1. CoSi (100) surface (Pnma, #62), 7.9 Å slab: DFT-PBEsol surface energy 3.16 J/m²
2. Al₃As₂GaP₂ (Cmm2, #35), Sn-for-Ga substitution, 1 of 4 replaced: DFT-r2SCAN lattice constant a 7.896 Å, lattice constant b 7.939 Å, lattice constant c 5.602 Å, mean distance from the doped site to its 4 nearest neighbours 2.596 Å, change in volume per atom 1.453 %
3. FeNb₃ (P4/mmm, #123): DFT-PBEsol magnetic moment 0.04 μB per atom
4. Pd₅Sn, (110)-cut slab, t_film ≈ 9 Å, surface ∥ parent {111}_cubic, outermost Pd → Pt: DFT-PBEsol work function 5.41 eV
5. Ni₂O₄Si spinel: r2SCAN+rVV10 largest spin moment on one atom 1.660 μB; vs lab value: Ni2O4Si (Pnma): ordered moment 2.08 μB (for Ni, the larger of two sites' moments, at 2 K, by neutron diffraction, on a powder)
6. AlLa₉Sn₂ (P4/mmm, #123), As-for-Sn substitution, 1 of 4 replaced: DFT-HSE06 density of states within about 0.4 eV of the Fermi level 0.977 states/eV per atom
7. Ag₄Au₅Zn₄ (110) surface (I4/m, #87), 14.2 Å slab: DFT-r2SCAN surface energy 1.05 J/m²
8. GeNi₃Se₄ (100) surface (I4̄2m, #121), 13.4 Å slab: DFT-PBEsol surface energy 0.60 J/m²
9. La2CuZnSi2 (P-6m2): SevenNet-l3i5 (machine-learned potential) shear modulus (Hill average) 30.96 GPa, Young's modulus (Hill average) 81.62 GPa, elastic constant C11 128.8 GPa, elastic constant C12 58.41 GPa, elastic constant C13 55.93 GPa, elastic constant C33 87.91 GPa
10. Au₆InMg (P6̄m2, #187), neutral In self-interstitial, relative to the pure elements, supercell of 24 atoms: MACE-MPA-0 (machine-learned potential) formation energy 2.01 eV
11. Al₂As₅Ga₄P (P1, #1), neutral P self-interstitial, relative to the pure elements, supercell of 24 atoms: PET-MAD-S 1.6 (machine-learned potential) formation energy 2.90 eV
12. MnGe2Cl6 (C2/m): DD-RSH-CAM computed widest gap near the Fermi level 5.442 eV, computed gap between filled and empty levels 5.442 eV, largest spin moment on one atom 4.664 μB
13. NiSe₆Ta₂ (C2/m, #12), two-dimensional crystal, 1 ML: r2SCAN+rVV10 density of states within about 0.2 eV of the Fermi level 0.168 states/eV per atom
14. S₃SnTeZr (Cm, #8): rev-vdW-DF2 density of states within about 0.4 eV of the Fermi level 0.185 states/eV per atom
15. IrLaO₄ (P2₁/c, #14), Rh-for-Ir substitution, 1 of 4 replaced: DFT-HSE06 (remark: doubtful: the cells may be in different spin or electronic states, so their differences needn't come from the stated change) density of states within about 0.4 eV of the Fermi level 0.035 states/eV per atom
16. chalcopyrite As₂CdSn, Mo-for-Sn substitution, 1 of 8 replaced: DFT-r2SCAN substitution energy 1.46 eV